DFT results

Within SevenNet-l3i5+D3(BJ) (machine-learned potential), rocksalt cadmium sulfide (under biaxial strain of -4.5% in the (110) plane) is found to have a volume of 19.2 Å³ per atom. In the lab, unstrained CdS (F-43m) shows a volume of 24.81 Å³/atom (diffraction).